First-principles data

[DFT (r2SCAN)] tetragonal Ba2PdGa7 (P-4m2, tetragonal): volume = 22.1 Å³/atom
[DFT (r2SCAN)] cubic Ta4CN3 (Pm-3m, cubic): volume = 10.7 Å³/atom
[DFT (r2SCAN)] rhombohedral NdIn3(BO3)4 (R32, rhombohedral): volume = 11.4 Å³/atom
[r2SCAN+U] monoclinic Mg8V5O16 (C2/m, monoclinic): volume = 10.0 Å³/atom
[DFT (r2SCAN)] monoclinic Ti4TaIr (C2/m, monoclinic): volume = 16.3 Å³/atom
[r2SCAN+rVV10] orthorhombic TaNi2Te2 (Pnma, orthorhombic): volume = 19.8 Å³/atom [experimental value: volume = 19.68 Å³/atom (diffraction)]
[PBE0] B2 cesium chloride: volume = 36.2 Å³/atom [experimental value: volume = 34.84 Å³/atom (diffraction)]
[HSEsol] brownmillerite-type Sr2In2O5: volume = 15.1 Å³/atom [experimental value: volume = 15.46 Å³/atom (diffraction)]
[DFT (r2SCAN)] tetragonal BaLa2ZnO5 (I4/mcm, tetragonal): volume = 15.3 Å³/atom [experimental value: volume = 15.37 Å³/atom (diffraction)]
[r2SCAN+U] cubic Gd3CuO6 (Ia-3, cubic): volume = 14.3 Å³/atom
[DFT (r2SCAN)] cubic Li2O (lithium oxide) (Fm-3m, cubic): volume = 8.0 Å³/atom [experimental value: volume = 8.22 Å³/atom (diffraction)]
[DFT (r2SCAN)] hexagonal Cu3Sn (P63/mmc, hexagonal): volume = 14.0 Å³/atom [experimental value: Cu3Sn (Cmcm): volume = 14.29 Å³/atom (293 K, diffraction)]
[DFT (r2SCAN)] tetragonal ordered Sn0.25Ge0.5Si0.25 (I-42d, tetragonal): volume = 24.6 Å³/atom
[DFT (r2SCAN)] orthorhombic Sr2BeO3 (Cmce, orthorhombic): volume = 13.2 Å³/atom
[DFT (r2SCAN)] orthorhombic Zr4GaGe7 (Pmm2, orthorhombic): volume = 18.2 Å³/atom
[r2SCANh] monoclinic InGa2Te3 (C2/m, monoclinic): volume = 33.9 Å³/atom
[DFT (r2SCAN)] monoclinic Rb3LaF6 (P21/c, monoclinic): volume = 22.3 Å³/atom
[r2SCAN+rVV10] wolframite-type scandium tantalate: volume = 11.6 Å³/atom
[hybrid DFT (HSE06)] tetragonal BaAu2Se2 (I41/amd, tetragonal): volume = 30.4 Å³/atom
[r2SCAN+rVV10] rhombohedral PbSe2 (lead diselenide) (R-3m, rhombohedral): volume = 26.4 Å³/atom
[DFT (r2SCAN)] monoclinic Ga2Te3 (gallium(III) telluride) (Cc, monoclinic): volume = 32.1 Å³/atom
[DFT (r2SCAN)] orthorhombic BaLa2Ru (Pmmn, orthorhombic): volume = 38.8 Å³/atom
[r2SCAN+rVV10] CdTi2O5 (Cmcm): volume = 12.3 Å³/atom
[DFT (r2SCAN)] triclinic Sr4SnN4 (P-1, triclinic): volume = 19.3 Å³/atom